First-principles data

r2SCAN meta-GGA run on AuBiAs₆P₈ (No. 62) finished: volume = 23.9 Å³ per atom
DFT (PBEsol) run on KAg₂Sn₂ (No. 139) finished: volume = 26.1 Å³ per atom
r2SCAN meta-GGA run on Sr₂UN₃Cl (No. 194) finished: volume = 20.1 Å³ per atom
r2SCAN+rVV10 run on ordered In₀.₅Ga₀.₅Se (No. 31) finished: volume = 24.6 Å³ per atom
r2SCAN+rVV10 run on BiSbCI2 (P3m1) finished: volume = 27.6 Å³ per atom
r2SCAN meta-GGA run on Ti₄InC₃ (No. 166) finished: volume = 12.6 Å³ per atom
r2SCAN meta-GGA run on Li₆PbSi (No. 123) finished: volume = 16.5 Å³ per atom
r2SCAN+rVV10 run on Cs₂MnSnCl₆ (No. 127) finished: volume = 29.5 Å³ per atom
r2SCAN meta-GGA run on CsNbPt (No. 129) finished: volume = 33.6 Å³ per atom
r2SCAN meta-GGA run on hcp Ga finished: volume = 18.0 Å³ per atom [measured: Ga (Cmcm): volume 18.63 Å³/atom (220 K, diffraction)]
r2SCAN+D4 run on GaB2F7 (P1) finished: volume = 13.5 Å³ per atom
r2SCAN+rVV10 run on PtSeS (F-43m) finished: volume = 21.8 Å³ per atom
r2SCAN meta-GGA run on CsAu₃S₂ (No. 164) finished: volume = 30.0 Å³ per atom [measured: volume 28.11 Å³/atom (diffraction)]
r2SCAN+rVV10 run on TlYSe2 (P63/mmc) finished: volume = 28.5 Å³ per atom
DFT (PBE) run on HfVAl5Si (Pmm2) finished: volume = 15.6 Å³ per atom
r2SCAN meta-GGA run on RaHBr (No. 62) finished: volume = 27.3 Å³ per atom
r2SCAN meta-GGA run on NaPbP (No. 160) finished: volume = 27.5 Å³ per atom
r2SCAN meta-GGA run on Zr(SO₄)₂ (No. 164) finished: volume = 13.4 Å³ per atom [measured: Zr(SO4)2 (Pnma): volume 11.60 Å³/atom (diffraction)]
r2SCAN+rVV10 run on InSnCl₃ (No. 62) finished: volume = 27.9 Å³ per atom
r2SCAN+rVV10 run on Cs₃BP₂ (No. 15) finished: volume = 36.0 Å³ per atom [measured: volume 36.78 Å³/atom (diffraction)]
r2SCAN+D4 run on AgGe2As3 (Cmc21) finished: volume = 23.6 Å³ per atom
DFT (PBEsol) run on Ti₂NbO₂N₃ (No. 63) finished: volume = 11.7 Å³ per atom
HSE06 hybrid DFT run on LiSbS₂ (No. 123) finished: volume = 19.6 Å³ per atom
r2SCAN meta-GGA run on Cr₈Al₃B₆ (No. 65) finished: volume = 9.8 Å³ per atom
HSE06 hybrid DFT run on Cu₂CdGeO₄ (No. 21) finished: volume = 16.1 Å³ per atom
DFT (PBE) run on Pt₂B (No. 164) finished: volume = 13.4 Å³ per atom
r2SCAN meta-GGA run on Na₂TlBO₃ (No. 11) finished: volume = 13.5 Å³ per atom
r2SCAN meta-GGA run on TiSnSb (No. 70) finished: volume = 21.9 Å³ per atom [measured: volume 21.56 Å³/atom (diffraction)]
r2SCAN meta-GGA run on RbBaIrH6 (P4/nmm) finished: volume = 15.7 Å³ per atom
r2SCAN+rVV10 run on LiHgAs₂O₆ (No. 148) finished: volume = 12.5 Å³ per atom
HSE06 hybrid DFT run on LiAuSe (Cmcm) finished: volume = 23.2 Å³ per atom
DFT (PBEsol) run on NiRhBe₂ (No. 225) finished: volume = 9.5 Å³ per atom